DFT results

Nb4SiSb2 (I4/mcm); DFT (PBE); volume: 19.3 Å³/atom
Co2Se2ICl (Pmm2); r2SCAN+rVV10; formation energy: -0.41 eV/atom
RbNbBr3 (P63/mmc); r2SCAN meta-GGA; formation energy: -1.35 eV/atom
Cu2Ni6O7(OH)2 (C2/m); r2SCAN+rVV10; formation energy: -1.07 eV/atom
LiCaBi (Pnma); HSE06 hybrid DFT; formation energy: -0.93 eV/atom
RbAu3Se2 (P-3m1); HSE06 hybrid DFT; theoretical least direct gap: 2.68 eV
α-VO(SO4) (P4/n); r2SCAN+U (remark: the magnetic order is undecided); largest atomic moment: 0.73 μB; magnetisation: 0.15 T; lead of parallel spins over the best other order: 1 meV per magnetic atom
half-Heusler TiRhSb (F-43m); r2SCAN meta-GGA; energy to give off solid Sb: 1.20 eV per Sb atom; mass that the first step gives off as Sb: 44.7 %
epsilon-Zn(OH)2; G₀W₀@r2SCAN (with r2SCAN's spin-orbit coupling added); theoretical least direct gap by G0W0 with spin-orbit coupling: 6.16 eV; theoretical excess of the least direct gap over the band gap by G0W0 with spin-orbit coupling: 0.00 eV
β-ZrNBr; DFT (PBE); formation energy: -1.65 eV/atom
La2Mn7O10 (I-4m2), transition: Curie; r2SCAN+U fit to orders; Curie-Weiss temperature by the fit to orders: -997 K
NiFe2TcO6 (R3); r2SCAN+U; volume: 10.3 Å³/atom
La2CBr2 (R-3m); r2SCAN meta-GGA; theoretical least direct gap: 0.66 eV
SrBiS2F (P4/nmm); r2SCAN+rVV10; volume: 22.6 Å³/atom [measured: volume 22.98 Å³/atom (300 K, diffraction)]
(PHICl)(PHI2) (P1); optB86b-vdW; density: 3.81 g/cm³; energy above competing phases: 34 meV/atom
CuUN2 (R-3m); r2SCAN meta-GGA; magnetic moment: 0.00 μB/atom
Cs2Rb2Al5F19 (P4/mmm), compare: mixture; RPBE; band gap in RPBE: 5.45 eV
Na4SiSe4 (Pnma); r2SCANh; theoretical band gap: 3.38 eV
RbMnCl2F (R3m); r2SCAN+rVV10; largest atomic moment: 4.35 μB; magnetisation: 0.00 T; lead of parallel spins over the best other order: -57 meV per magnetic atom
LaSbTe (Pnma); r2SCAN meta-GGA; volume: 31.9 Å³/atom
Ta2NiBe2 (P4/mbm); DFT-LDA; density: 12.28 g/cm³; states at Fermi level: 0.42 per eV per atom
TlAgSe (Pnma); HSE06 hybrid DFT; theoretical band gap: 1.00 eV
BiGaO3 (Pcca); HSE06 hybrid DFT; magnetic moment: 0.00 μB/atom
TiW3 (P4/mmm); r2SCAN meta-GGA; theoretical band gap: 0.00 eV
RbLaF4 (I41/amd); HSE06 hybrid DFT; theoretical least direct gap: 9.02 eV
Cs2Mg(CO3)2 (R-3m); r2SCAN meta-GGA; electronic permittivity by r2SCAN: 2.68
NiV2Br6 (P2/m); r2SCAN+rVV10 (remark: the magnetic order is undecided); largest atomic moment: 2.46 μB; magnetisation: 0.00 T; lead of parallel spins over the best other order: -73 meV per magnetic atom
Cs3CoS3 (Cmcm); DFT (PBEsol); density: 3.61 g/cm³
Ca4Sb2Te (I-42d); diffusion Monte Carlo on cohesion (with LDA's fixed nodes); cohesive energy by diffusion Monte Carlo: 3.55 eV per atom
NaBaAlF6 (P42/mmc); r2SCAN meta-GGA; magnetic moment: 0.00 μB/atom
NaPbF3 (P63); HSE06+D3; formation energy: -2.53 eV/atom
Mn2TiBr6 (P-31m); r2SCAN+U+rVV10; volume: 26.9 Å³/atom